First-principles data

Task: estimate the Boltzmann equation in r2SCAN result for orthorhombic sodium zinc antimonide (NaZnSb) (Pnma) (temperature: 300).
Answer: mean lattice thermal conductivity in r2SCAN at 300 K 1.56 W/(m K)
When NaZnSb (P4/nmm) is measured, the thermal conductivity is 1.5 W/(m K) (polycrystal, 100% dense, 295 K, less the electrons' part, total less Wiedemann-Franz part).

Q: What does r2SCAN+rVV10 give for Ag2CrO4 (Fddd)?
A: The energy of formation is -1.18 eV per atom.
Measurements on Ag2CrO4 (orthorhombic, Pnma) find a formation enthalpy of -731.8 kJ/mol (298.15 K).